A 2D slab of PbSnO2 (uniaxial ε = +0.75% along the shortest lattice translation) was studied in HSE (remark: doubtful), where its E_vac − E_CBM equals 3.01 eV. Within GGA-PBEsol, tetragonal Fe3Co2Ni [P4/mmm] is found to have an a of 2.851 Å, a c of 8.197 Å, a mass per unit volume of 8.579 g/cm³, a mean nearest-neighbour distance of 2.430 Å, a minimum first-shell distance around Co of 2.426 Å and a longest Co–neighbour distance in the first coordination sphere of 2.851 Å. Within LDA, trigonal ordered CuIn0.5Al0.5Se2 [P-3m1] (ε_[11-20] = +2.25%, uniaxial) is found to have a calculated direct band gap of 0.710 eV. orthorhombic ordered Al2Te0.5Se0.5P [Fmm2] (at p = 1.5 GPa) was studied in GGA-PBE, where its average DOS within approximately ±0.2 eV of the Fermi level equals 0.318 states/eV per atom. orthorhombic Bi3N5 [Imm2] was studied in GGA-PBEsol, where its average DOS within approximately ±0.2 eV of the Fermi level equals 0.319 states/eV per atom. When SiC (P63mc) is measured, the band gap is 3.0 eV (6H, UV-Vis-NIR transmission). Within PBE0@PBE, 6H-SiC is found to have a calculated Eg of 3.61 eV. Within r²SCAN, AlB2-type ZrB2 (ε_[11-20] = +2.4%, uniaxial) is found to have an average DOS within approximately ±0.2 eV of the Fermi level of 0.103 states/eV per atom, an E(ε) − E(0) of 9.537 meV per atom and a uniaxial stress (+ tensile, − compressive) of 12.21 GPa. Within LDA, monoclinic ordered Ge0.2Si0.8 [C2/m] (ε_[010] = +2%, uniaxial) is found to have an orientationally averaged effective hole mass (harmonic average) of 0.207 m0. hexagonal La4MgOS6 [P63mc] (ε_[0001] = +2%, uniaxial) was studied in PBE0, where its calculated Eg equals 4.56 eV. Within RPBE, trigonal ordered Ga0.5Al0.5P [P3m1] (at p = 5 GPa) is found to have a volume per atom of 20.1 A^3/atom. orthorhombic ordered Ga0.75Al0.25As [Amm2] (at p = 1.5 GPa) was studied in GGA-PBEsol, where its a equals 3.983 Å, its lattice parameter b equals 7.965 Å, its c equals 11.25 Å, its mass per unit volume equals 4.986 g/cm³, its mean nearest-neighbour distance equals 2.437 Å and its mean bond length between the As site and its 4 nearest neighbours equals 2.438 Å. Within GGA-PBEsol, rhombohedral ZnAuAlO4 [R3m] is found to have a formation energy of -1.40 eV atom⁻¹. cubic Mn3ZnN [Pm-3m] (-3% biaxial strain parallel to (001), zero out-of-plane strain) was studied in GGA-PBEsol, where its mean nearest-neighbour distance equals 1.968 Å, its minimum first-shell distance around Zn equals 2.556 Å and its longest Zn–neighbour distance in the first coordination sphere equals 2.596 Å. trigonal ordered Cd0.5Zn0.5Te [P3m1] ((0001)-plane biaxial strain: +2%) was studied in PBEsol+D3+SOC, where its calculated Eg equals 0.30 eV. Within GGA-PBE, monoclinic Cd6S5Se [C2/m] is found to have a mean bond length between the Cd site and its 6 nearest neighbours of 2.765 Å. Experiment gives CuInS2 (I-42d) a Debye temperature of 273 K (calorimetric, low-temperature heat capacity). Within r²SCAN, CuAu-ordered CuInS2 [P-4m2] is found to have a Debye characteristic temperature from elastic data of 288.8 K. Within rev-vdW-DF2, Al2PSb [P-4m2] (+2.4% uniaxial strain along [100], other dimensions held) is found to have an E(ε) − E(0) of 5.154 meV per atom and a uniaxial stress (+ tensile, − compressive) of 2.690 GPa. Within GGA-PBEsol, SnSi5 [I-4m2] (on the lattice of GeSi5) (remark: doubtful: differences from other cells or methods may come from unequal k-meshes, smearings or other settings) is found to have a min. optical phonon freq. at Γ (imag. as negative) of 64.11 cm⁻¹. trigonal CoNiCu2 [P3m1] was studied in EAM (force field) (remark: without LO-TO splitting), where its ω_max(Γ) equals 291 cm⁻¹. Within LDA, tetragonal Al2AsN [P4/mmm] (ε_[100] = -3%, uniaxial) (remark: without LO-TO splitting) is found to have an ω_max(Γ) of 484 cm⁻¹. Within HSE, tetragonal Pb2SbVO6 [P4/mmm] is found to have a largest single-site spin moment (m_max) of 1.485 μ_B. trigonal Mo2ReS5Se [P3m1] was studied in PBE+D3(BJ), where its formation energy equals -0.75 eV atom⁻¹. Within PET-MAD-S 1.6 (machine-learned potential), orthorhombic In2Al2PBi3 [Pmm2] is found to have a formation energy of -0.11 eV atom⁻¹. hexagonal V3WS4Se4 [P-6m2] was studied in HSE, where its largest single-site spin moment (m_max) equals 1.232 μ_B.